DFT results

1. trigonal BS (P-3m1): PBEsol on HSE06 bands + spin-orbit coupling (remark: doubtful) μp at 300 K (isotropic average) 140.0 cm²/Vs, μh,c (300 K) 272.5 cm²/Vs
2. tetragonal PbTiO3 (P4mm): PBEsol on HSE06 bands + spin-orbit coupling μp at 300 K (isotropic average) 61.66 cm²/Vs, basal-plane μp at 300 K 77.06 cm²/Vs, μh,c (300 K) 30.88 cm²/Vs, hole mobility parallel to the applied stress at 300 K 77.06 cm²/Vs, average hole mobility perpendicular to the stress at 300 K 53.97 cm²/Vs
3. trigonal NaScS2 (P-3m1): PBEsol on HSE06 bands + spin-orbit coupling μp at 300 K (isotropic average) 31.56 cm²/Vs, basal-plane μp at 300 K 44.84 cm²/Vs, μh,c (300 K) 5.002 cm²/Vs
4. rhombohedral B2AsSb (R3m): PBEsol on HSE06 bands + spin-orbit coupling (remark: doubtful) μp at 300 K (isotropic average) 3576 cm²/Vs, μh,c (300 K) 1385 cm²/Vs, 300 K hole mobility in the direction normal to the strained plane 1385 cm²/Vs
5. tetragonal Ga4N3P (I-42m): PBEsol on HSE06 bands + spin-orbit coupling (remark: doubtful) μp at 300 K (isotropic average) 65.32 cm²/Vs, basal-plane μp at 300 K 71.75 cm²/Vs, μh,c (300 K) 52.47 cm²/Vs
6. chalcopyrite ZnSiP2, +0.5% equibiaxial strain in (001): PBEsol on HSE06 bands + spin-orbit coupling (remark: doubtful) μp at 300 K (isotropic average) 453.4 cm²/Vs, average hole drift mobility in the plane of strain at 300 K 401.6 cm²/Vs, 300 K hole mobility in the direction normal to the strained plane 556.8 cm²/Vs [observed: unstrained ZnSiP2 (I-42d): hole mobility 25 cm²/(V s) (295 K)]
7. half-Heusler TiPtGe, -1.5% equibiaxial strain in (110): PBEsol on HSE06 bands + spin-orbit coupling μp at 300 K (isotropic average) 127.3 cm²/Vs, average hole drift mobility in the plane of strain at 300 K 160.4 cm²/Vs, 300 K hole mobility in the direction normal to the strained plane 61.17 cm²/Vs
8. rhombohedral ZnSiN2 (R3m), under 5 GPa pressure: PBEsol on HSE06 bands + spin-orbit coupling (remark: doubtful) μp at 300 K (isotropic average) 58.14 cm²/Vs, basal-plane μp at 300 K 80.24 cm²/Vs, μh,c (300 K) 13.95 cm²/Vs
9. cubic LiTiRhGe (F-43m): PBEsol on HSE06 bands + spin-orbit coupling μp at 300 K (isotropic average) 23.82 cm²/Vs
10. tetragonal ordered Sn0.25Si0.25Ge0.5 (P-4m2), -2.25% equibiaxial strain in (001): PBEsol on HSE06 bands + spin-orbit coupling (remark: doubtful) μp at 300 K (isotropic average) 4035 cm²/Vs, 300 K hole mobility in the direction normal to the strained plane 3943 cm²/Vs
11. 3R-MoTe2 (R3m): PBEsol on HSE06 bands + spin-orbit coupling μp at 300 K (isotropic average) 63.95 cm²/Vs, basal-plane μp at 300 K 84.31 cm²/Vs, average hole drift mobility in the plane of strain at 300 K 84.31 cm²/Vs
12. rhombohedral ScInAl2N4 (R-3m): PBEsol on HSE06 bands + spin-orbit coupling (remark: doubtful) μp at 300 K (isotropic average) 107.5 cm²/Vs, μh,c (300 K) 217.6 cm²/Vs, 300 K hole mobility in the direction normal to the strained plane 217.6 cm²/Vs
13. half-Heusler TiPtSn (F-43m): PBEsol on HSE06 bands + spin-orbit coupling μp at 300 K (isotropic average) 58.97 cm²/Vs
14. half-Heusler TaIrGe, +1.6% equibiaxial strain in (110): PBEsol on HSE06 bands + spin-orbit coupling μp at 300 K (isotropic average) 97.51 cm²/Vs, average hole drift mobility in the plane of strain at 300 K 88.12 cm²/Vs, 300 K hole mobility in the direction normal to the strained plane 116.3 cm²/Vs
15. orthorhombic ordered Si0.5Ge0.25Sn0.25 (Fmm2), under 2 GPa pressure: PBEsol on HSE06 bands + spin-orbit coupling μp at 300 K (isotropic average) 1587 cm²/Vs
16. cubic ZrAuGa (F-43m): PBEsol on HSE06 bands + spin-orbit coupling (remark: doubtful) μp at 300 K (isotropic average) 71.03 cm²/Vs, hole mobility parallel to the applied stress at 300 K 71.03 cm²/Vs, average hole mobility perpendicular to the stress at 300 K 71.03 cm²/Vs